Simulation summary

Na₂Ba₂Pt in P6₃/mmc, non-spin-polarized; r2SCAN+rVV10; volume 43.3 Å^3/atom
divanadium pentoxide in P2₁/m; r2SCAN+rVV10; volume 12.9 Å^3/atom [expt.: V2O5 (Pmmn): volume 12.65 Å³/atom (diffraction)]